First-principles data

Sr2TaVO6 in C2; r²SCAN+U; mean atomic volume 12.5 Å³/atom
tetragonal RbTaNiAs2 in I-4m2; r²SCAN; formation energy per atom -0.57 eV per atom
rhombohedral K4CrSe2Cl3 in R-3m; r²SCAN+rVV10; mean atomic volume 26.4 Å³/atom
Y4MnCr3O14 in R-3m; r²SCAN+U; calculated density 5.35 g cm⁻³; ΔE vs. competing phases 27 meV per atom
orthorhombic YCoH3 in Cmcm; r²SCAN; mean atomic volume 9.3 Å³/atom
tetragonal FeTe in I-4m2; r²SCAN; mean atomic volume 28.1 Å³/atom [experiment: FeTe (P63/mmc): volume 17.67 Å³/atom (diffraction)]
orthorhombic Rb2TaO2N in Cmcm; HSEsol; computed minimum vertical gap between the valence and conduction bands 3.79 eV; calculated density 5.93 g cm⁻³; ΔE vs. competing phases 54 meV per atom
monoclinic Mn3Ge2 in C2/m; r²SCAN; largest site-resolved magnetic moment 4.32 Bohr magnetons; magnetisation μ0M 0.00 T; abs((N_↑ − N_↓)/(N_↑ + N_↓)) at EF 0.0 %; energy gain of the FM state over the most stable alternative spin configuration -10 meV per magnetic atom
orthorhombic Ra2CuAlS4 in Fddd; HSE06; formation energy per atom -1.58 eV per atom
C14 YOs2 in P63/mmc; PBE; calculated density 14.35 g cm⁻³; ΔE vs. competing phases -183 meV per atom; cohesive energy (E_coh) 7.30 eV per atom; total DOS at the Fermi energy 1.10 per eV per atom
orthorhombic Sr2Ni2GeN in Immm; r²SCAN; mean atomic volume 19.1 Å³/atom
TlAs2O6 in P-31m; r²SCAN+rVV10; mean atomic volume 12.5 Å³/atom
hexagonal Ti5Si3 in P6_3/mcm; r²SCAN; formation energy per atom -0.80 eV per atom [experiment: formation enthalpy -580 kJ/mol (298 K)]
orthorhombic SrCoIr in Imma, NSP calculation; r²SCAN; formation energy per atom 0.14 eV per atom
cubic Li2MnF4 in Fd-3m; r²SCAN+U; computed bandgap energy 4.56 eV
monoclinic RhSnS in P2_1/c; r²SCAN; formation energy per atom -0.56 eV per atom
trigonal SrCd2P2 in P-3m1; r²SCAN; mean atomic volume 24.0 Å³/atom
gamma′-Ni3Ga; PBE; formation energy per atom -0.28 eV per atom
hexagonal KCaBi in P-62m; r²SCAN; mean atomic volume 37.5 Å³/atom
rhombohedral Ba2MgPt2 in R-3m; the learned potential PET-MAD, at its own relaxed structure and not DFT's; average atomic volume at the MLIP-relaxed geometry 34.59 Å³/atom; MLIP formation energy of the MLIP-relaxed structure -0.779 eV per atom; MLIP hull distance at the MLIP-optimized geometry 72 meV per atom
monoclinic K3PtO2 in C2/m; r²SCAN; mean atomic volume 21.6 Å³/atom
V3Rh in Pm-3n; r²SCAN; abs(ΔV)/number of N atoms inserted 6.2 Å^3
calcite-type CdCO3; the Bethe-Salpeter equation (on r²SCAN's bands); S1 exciton binding energy (BSE) 0.975 eV; energy offset ΔE of the lowest optically bright exciton from the lowest singlet state 604 meV; energy difference ΔE between the first non-dark singlet state and the lowest singlet state 113 meV; total oscillator strength of the lowest bright exciton 0.95 per nm³; first bright exciton's oscillator strength in its most strongly absorbed polarisation 1.4 per nm³; exciton singlet–triplet splitting 281.2 meV
RbCaZrF7 in Cmcm; HSE06; computed bandgap energy 8.45 eV